Computed values

| crystal | space group | case | observed | functional | result |
|---|---|---|---|---|---|
| Cu3O2(BO3) | No. 14 | - | - | r2SCAN+U | shear modulus 46 GPa; Young's modulus 115 GPa |
| Cu5O2(AsO4)2 | P-1 | temperature: 300 | - | Boltzmann equation in r2SCAN+U | mean width of the phonons, as a share of their frequency, in r2SCAN+U at 300 K 5.4 %; share of the lattice thermal conductivity that is tunnelling between modes in r2SCAN+U at 300 K 24.3 % |
| Sr3LaTa3O12 | No. 160 | - | - | HSE06 | volume 13.1 Å³/atom |
| BaZn(101) | No. 62 | - | - | r2SCAN | work function 2.01 eV |
| Ba6In2O | P21/c | - | - | r2SCAN | volume 40.2 Å³/atom |
| LiGaMo2O8 | No. 2 | - | - | HSE06 | calculated least direct gap 5.08 eV; calculated band gap with spin-orbit coupling 5.03 eV |
| Cd3SeS2 | No. 43 | temperature: 300, mass of: Cd, mass: 200.6 | - | Boltzmann equation in r2SCAN+rVV10, with Cd's mass set to 200.6 | mean lattice thermal conductivity at 300 K by the Boltzmann equation in r2SCAN, with one element's mass changed 3.78 W/(m K); lattice thermal conductivity in its best direction at 300 K by the Boltzmann equation in r2SCAN, with one element's mass changed 3.91 W/(m K); lattice thermal conductivity in its worst direction at 300 K by the Boltzmann equation in r2SCAN, with one element's mass changed 3.62 W/(m K); ratio of the best direction's lattice thermal conductivity to the worst's at 300 K by the Boltzmann equation in r2SCAN, with one element's mass changed 1.08; mean lattice thermal conductivity with one isotope of each element at 300 K by the Boltzmann equation in r2SCAN, with one element's mass changed 3.85 W/(m K); mean width of the phonons, as a share of their frequency, at 300 K by the Boltzmann equation in r2SCAN, with one element's mass changed 1.15 % |
| Ba3Rh3Tl | No. 63 | - | - | r2SCAN | volume 27.6 Å³/atom |
| La3RhPd | No. 14 | - | - | r2SCAN | volume 28.5 Å³/atom |
| Sn3GeTe4 | R3m | (10-14) surface | - | r2SCAN+rVV10 | surface energy 0.39 J/m2 |
| BaCuV2O7 | Pnma | - | - | r2SCAN+U | bulk modulus 82 GPa |
| RbBiS2 | R-3m | - | - | r2SCAN+rVV10 | volume 28.3 Å³/atom |
| chalcopyrite MgGeP2 | - | - | MgGeP2 (sphalerite, F-43m): density 2.92 g/cm³ (298 K, X-ray) | r2SCAN+rVV10 | density 3.01 g/cm³; energy above competing phases 11 meV/atom; cohesive energy 3.63 eV/atom |
| Mg3P2 | P42/nmc | - | Mg3P2 (Ia-3): density 2.055 g/cm³ | r2SCAN+rVV10 | density 2.07 g/cm³; energy above competing phases 25 meV/atom; cohesive energy 3.29 eV/atom |
| ScNi2(100) | No. 227 | no spin | - | r2SCAN | work function 3.68 eV |
| HfMoSi | No. 62 | - | - | r2SCAN | width of the hyperbolic range of photon energy 0.00 eV; chroma C* 3; lightness L* 77.7; redness a* -3; yellowness b* 2; least plasma energy over polarisations 2.81 eV |
| Sc4AsTe3 | No. 164 | - | - | r2SCAN+rVV10 | density 5.56 g/cm³; energy above competing phases 10 meV/atom; cohesive energy 4.88 eV/atom; states at Fermi level 0.49 per eV per atom |
| Hf5Sn3(10-10) | No. 193 | - | - | r2SCAN+rVV10 | surface energy 1.82 J/m2 |
| Cu2CdSiSeS3 | No. 8 | - | - | an optimally tuned hybrid (PBE-based) | tuned share of exact exchange at short range 27.0 %; spread of the Wannier function that it's tuned on 0.72 Å² |
| Ba4Zr3O10 | No. 139 | - | - | r2SCAN+rVV10 | formation energy -3.58 eV/atom |
| KLiS | No. 194 | - | - | r2SCAN+rVV10 | net magnetic moment 0.00 μB/atom |
| Ag7Sn | No. 187 | wavelength: 633, thickness: 10 | - | PBEsol | least plasma energy over polarisations 5.61 eV; ratio of the second-greatest to the greatest of the three principal plasma energies 0.79; reflectance at 633 nm 78 %; plasmonic quality −ε1/ε2 at 633 nm 1.40; lightness L* 91; redness a* -2 |
| Ho3N2Se | No. 194 | - | - | r2SCAN | phonon-limited resistivity at 300 K along the best direction in r2SCAN 16.89 μΩ cm; ratio of the highest to the lowest resistivity by direction in r2SCAN 67.00; phonon-limited resistivity at 77 K by Ziman's formula in r2SCAN 2.90 μΩ cm; rise of the phonon-limited resistivity with temperature at 300 K in r2SCAN 0.409 % per K; Drude lifetime of the electrons at 300 K in r2SCAN 15.5 fs; plasma energy in r2SCAN 3.55 eV |
| bixbyite In2O3 | - | - | electronic permittivity 4.5 | r2SCAN | electronic permittivity by r2SCAN 4.29 |
| Ag2BeGeSe4 | No. 82 | - | - | AMSET without the carriers' screening of phonons (r2SCAN's bands fitted to HSE06's, with spin-orbit coupling) | mobility of electrons at 600 K by AMSET 168 cm²/(V s); peak power factor with electrons at 600 K by AMSET 5.5 μW/(cm K²); Seebeck coefficient with 10¹⁹ electrons per cm³ at 600 K by AMSET -174 μV/K; peak figure of merit with electrons at 600 K for an assumed lattice 0.27; mobility of electrons at 600 K by AMSET along the second-best axis 158 cm²/(V s); rate at which polar phonons scatter electrons in the pure crystal at 600 K 51.1 per ps |
| Na2Co12Si7 | No. 174 | - | - | r2SCAN | net magnetic moment 0.00 μB/atom |
| C4H7AsO2S2 | No. 43 | - | volume 10.78 Å³/atom (122 K, diffraction) | r2SCAN+rVV10 | volume 10.4 Å³/atom |
| MgZrO3 | No. 148 | temperature: 300 | - | HSE06 | lattice thermal conductivity along c at 300 K by the Boltzmann equation in HSE06 8.45 W/(m K) |
| Mo3Si4 | No. 139 | - | - | r2SCAN | energy above competing phases 250 meV/atom; cohesive energy 5.28 eV/atom; states at Fermi level 0.63 per eV per atom |
| Fe3Al8 | C2/c | (10-1) surface | - | r2SCAN | surface energy 1.56 J/m2 |
| CaBi2Te4 | R-3m | - | - | strained cells' levels (r2SCAN, without spin-orbit coupling) | holes' deformation potential 3.8 eV |
| Sr2AlGe3 | No. 62 | - | - | r2SCAN | volume 25.7 Å³/atom |